{"compound": "Ge2SiO6", "space_group": "Ibam, No. 72", "method": "DFT (r2SCAN)", "magnetic moment per atom [μB per atom]": 0.00}
{"compound": "Os4ZnSi3", "space_group": "P4/mmm", "method": "DFT (r2SCAN)", "magnetic moment per atom [μB per atom]": 0.00}
{"compound": "Pd3Au3Zn2Al4", "space_group": "P-3m1", "method": "DFT (r2SCAN)", "magnetic moment per atom [μB per atom]": 0.00}
{"compound": "HfTiW2C4", "space_group": "P63mc", "method": "DFT (r2SCAN)", "magnetic moment per atom [μB per atom]": 0.00}
{"compound": "TaW2Co2NiB3", "space_group": "P21/c", "method": "DFT (LDA)", "magnetic moment per atom [μB per atom]": 0.00}
{"compound": "Cs2CaHgF6", "space_group": "R3", "method": "DFT (r2SCAN)", "magnetic moment per atom [μB per atom]": 0.00}
{"compound": "VS2 (vanadium disulfide)", "space_group": "P-62c, No. 190", "method": "r²SCAN+rVV10", "magnetic moment per atom [μB per atom]": 0.00}
{"compound": "Ba2WO5", "space_group": "Pnma, No. 62", "method": "DFT (r2SCAN)", "magnetic moment per atom [μB per atom]": 0.00}
{"compound": "chalcopyrite cadmium tin arsenide", "space_group": "I-42d, No. 122", "method": "r²SCAN+rVV10", "magnetic moment per atom [μB per atom]": 0.00}
{"compound": "Pt3Sb", "space_group": "I4/mmm", "method": "DFT (r2SCAN)", "magnetic moment per atom [μB per atom]": 0.00}
{"compound": "Sr3Pr4O9", "space_group": "P-3m1, No. 164", "method": "r²SCANh", "remark": "4f moments left out", "magnetic moment per atom [μB per atom]": 0.00}
{"compound": "Cu2Zn3Br8", "space_group": "P-4, No. 81", "method": "r²SCAN+rVV10", "magnetic moment per atom [μB per atom]": 0.00}
{"compound": "RhPt5Ge2", "space_group": "Cm, No. 8", "method": "DFT (r2SCAN)", "magnetic moment per atom [μB per atom]": 0.00}
{"compound": "BeGa2Al2O7", "space_group": "P2_1, No. 4", "method": "DFT (r2SCAN)", "magnetic moment per atom [μB per atom]": 0.00}
{"compound": "Ba4P2S", "space_group": "Cc", "method": "r²SCAN+rVV10", "magnetic moment per atom [μB per atom]": 0.00}
{"compound": "Nb2VS4", "space_group": "P21/m", "method": "DFT (r2SCAN)", "magnetic moment per atom [μB per atom]": 0.00}
{"compound": "YAgAsBr", "space_group": "P-3m1", "method": "r²SCAN+rVV10", "magnetic moment per atom [μB per atom]": 0.00}
{"compound": "Ta3B2C2", "space_group": "P-6m2, No. 187", "method": "DFT (r2SCAN)", "magnetic moment per atom [μB per atom]": 0.00}
{"compound": "BaI2 (barium iodide)", "space_group": "Fm-3m, No. 225", "method": "hybrid DFT (HSE06)", "magnetic moment per atom [μB per atom]": 0.00}
{"compound": "MgAl2GeP4", "space_group": "I-42m, No. 121", "method": "DFT (r2SCAN)", "magnetic moment per atom [μB per atom]": 0.00}
{"compound": "CaIrO3 (calcium iridate)", "space_group": "P2_1/m, No. 11", "method": "DFT (r2SCAN)", "magnetic moment per atom [μB per atom]": 0.20, "expt.": "CaIrO3 (Cmcm): saturation moment per atom 0.008 μB (polycrystal, 5 K, SQUID magnetometry)"}
{"compound": "Y11Ga20CrO48", "space_group": "C2, No. 5", "method": "r²SCANh", "remark": "the magnetic order is undecided", "magnetic moment per atom [μB per atom]": 0.04}
{"compound": "Sr2SnO", "space_group": "Cmcm, No. 63", "method": "HSEsol", "magnetic moment per atom [μB per atom]": 0.00}
{"compound": "layered Li2MnO3", "space_group": "C2/m", "method": "r²SCAN+U", "remark": "the magnetic order is undecided", "magnetic moment per atom [μB per atom]": 0.00}
{"compound": "Z-phase CrNbN", "method": "DFT (r2SCAN)", "magnetic moment per atom [μB per atom]": 0.00}
{"compound": "RbYMnTe3", "space_group": "Cmcm, No. 63", "method": "r²SCAN+rVV10", "magnetic moment per atom [μB per atom]": 0.00}
{"compound": "InAlO2", "space_group": "Pna21", "method": "hybrid DFT (HSE06)", "magnetic moment per atom [μB per atom]": 0.00}
{"compound": "MoTe2 (molybdenum ditelluride)", "space_group": "R3m, No. 160", "method": "HSE06+D3", "magnetic moment per atom [μB per atom]": 0.00}
{"compound": "Fe22GaB6", "space_group": "Fm-3m, No. 225", "method": "DFT (r2SCAN)", "magnetic moment per atom [μB per atom]": 1.89}
{"compound": "CeNi2O4", "space_group": "P4/nmm", "method": "r²SCAN+U", "magnetic moment per atom [μB per atom]": 0.00}
{"compound": "LiB2C2", "space_group": "R-3m, No. 166", "method": "r²SCAN+D4", "magnetic moment per atom [μB per atom]": 0.00}
{"compound": "Hf2MnAl3", "space_group": "R-3m, No. 166", "method": "DFT (r2SCAN)", "magnetic moment per atom [μB per atom]": 0.00}